Simulation summary

crystal, symmetry, system, method, remark, result, experiment
BeHgGe2P4, No. 82, -, TM, -, volume 19.4 Å³ per atom, -
Hf4TiMo, No. 38, -, r2SCAN+rVV10, doubtful: it includes the strain energy of another functional's geometry, formation energy 0.03 eV per atom, -
HfW2S8, No. 164, -, rev-vdW-DF2, -, formation energy -0.60 eV per atom, -
Sc5SiTe4, No. 87, "+4.5% biaxial strain in the (001) plane, other dimensions held", r²SCAN, -, mean distance to the nearest neighbour 2.769 Å; shortest distance from Sc to its first shell of neighbours 2.623 Å; longest distance from Sc to its first shell of neighbours 3.483 Å, -
15R-ZnS, -, +4.5% biaxial strain in the (0001) plane, PET-MAD-S 1.6 (machine-learned potential), -, volume 20.8 Å³ per atom, "unstrained ZnS (15-layer polytype, R3m): volume 19.85 Å³/atom (diffraction)"
Mg3CoO6, No. 148, -, r²SCAN, -, volume 10.0 Å³ per atom, -
Zr2OsCo, R-3m, +1.5% biaxial strain in the (110) plane, PBEsol, not the ground state, magnetic moment 0.00 μB per atom, -
C4H12Br4FeAs, No. 216, -, HSE06+D3, -, volume 15.8 Å³ per atom, -
C6H6Se4, No. 4, -, HSE06+D3, -, density 2.752 g/cm³; mean distance to the nearest neighbour 1.335 Å; lattice constant a 6.657 Å; lattice constant b 9.556 Å; lattice constant c 7.655 Å; β of the conventional cell 102.5 °, -
VCu2, No. 71, -, LDA, -, density of states within about 0.2 eV of the Fermi level 0.700 states/eV per atom; mean Fermi velocity 2.700 10⁵ m/s, -
ordered Mg0.5Cd0.25Hg0.25Te, No. 82, -1.5% biaxial strain in the (001) plane, DD-RSH-CAM, -, computed smallest direct gap 2.063 eV, -
AuSi, P63/mmc, -, r2SCAN-L, -, density of states within about 0.2 eV of the Fermi level 0.387 states/eV per atom; mean Fermi velocity 8.696 10⁵ m/s, -
Zr4SiCdC2, No. 187, -, rSCAN, -, density of states within about 0.2 eV of the Fermi level 0.453 states/eV per atom, -
Au4Pt3, No. 44, -, PBEsol, -, density of states within about 0.2 eV of the Fermi level 0.767 states/eV per atom, -
Cs5AuO2Te, P4/mmm, -1.5% uniaxial strain along [001], LDA, -, computed band gap 1.02 eV, -
CaSn4Se5, No. 166, -, PBEsol, -, volume 26.4 Å³ per atom, -
Li3AuI4, No. 38, -, HSE06, -, density 4.553 g/cm³; mean distance to the nearest neighbour 2.770 Å; lattice constant a 4.581 Å; lattice constant b 9.066 Å; lattice constant c 12.74 Å; mean distance from the Au site to its 4 nearest neighbours 2.813 Å, -
Hg2Zn3Se2STe2, P1, P1 order with 59% unlike pairs, PBE0, -, computed band gap 1.56 eV, -
Fe2PtPdNi4, No. 123, -, HSE06, -, computed band gap 0.00 eV, -
Sc2Cu2GeSiSb2, P-4m2, -, HSE06, -, lowest optical phonon at the zone centre (negative if imaginary) 72.45 cm⁻¹, -
ordered Mg0.2Cd0.8S0.2Se0.8, No. 160, on the lattice of MgZn4SSe4, HSE06, -, computed band gap 2.24 eV, -
Fe3Ir2PdNi6, Pmm2, +1.2% biaxial strain in the (001) plane, SevenNet-l3i5 (machine-learned potential), -, volume 12.3 Å³ per atom, -
Au5Ag4Sb, P3m1, at 16 GPa, r²SCAN, -, volume 18.2 Å³ per atom, -
Ta2WAl, P4/mmm, -, r²SCAN, -, density of states within about 0.2 eV of the Fermi level 0.492 states/eV per atom; mean Fermi velocity 3.838 10⁵ m/s; shear modulus (Hill average) 94.27 GPa; Young's modulus (Hill average) 245.8 GPa; elastic constant C11 291.0 GPa; elastic constant C12 179.4 GPa, -